DFT results

compound & symmetry & system & functional & remark & net spin moment [μB per atom] & experiment \\
\hline
B1 PuSb & - & - & HSE06 & - & 2.5 & net moment 0.335 μB/atom (by magnetisation measurements) \\
TbMnSb2 & P4/nmm & +2.4% biaxial strain in the (001) plane, other dimensions held & HSE06 & - & 1.6 & - \\
Pb2FeBiO6 & Fm-3m & on the lattice of Ba2FeBiO6 & MS-B86bl & - & 0.3 & - \\
CsIrF₆ & R3̄m & +0.75% uniaxial strain parallel to [0001] & PBEsol+SOC & - & 0.1 & - \\
LaMnPtGe₂ & I4̄m2 & -2% isotropic strain within the (001) plane & HSE06 & - & 0.0 & - \\
Co3Si & Pmmn & - & PBEsol & - & 0.8 & - \\
UIr₃B₂ & P6/mmm & uniaxial ε_[0001] = +1.5%, ε⊥ = 0 & r2SCAN & - & 0.3 & - \\
Rb₃CrO₈ & I4̄2m & lattice fixed to that of K₃CrO₈ & vdW-DF2 & - & 0.1 & - \\
FeS₆F₂ & P1̄ & moments aligned ferromagnetically & HSE06 & - & 0.4 & - \\
MoFeIrPb & R3m & - & r²SCAN-L & - & 0.0 & - \\
CoNiInSb & Pmma & -3% isotropic strain within the (100) plane & HSE06 & doubtful: the cells may be in different spin or electronic states, so their differences needn't come from the stated change & 0.4 & - \\
ZrTa2Fe3 & P4/mmm & - & AM05 & - & 0.3 & - \\
MnNiGe & P6₃/mmc & ↑↓↑↓ spin order & PBEsol & - & 0.0 & - \\
Mn₃PtNi₄ & I4/mmm & - & r2SCAN & - & 1.7 & - \\
RuBi₂AlO₆ & R3̄ & - & PBEsol & - & 0.1 & - \\
Co2Pt3Ni2 & R3m & - & BEEF-vdW & - & 0.8 & - \\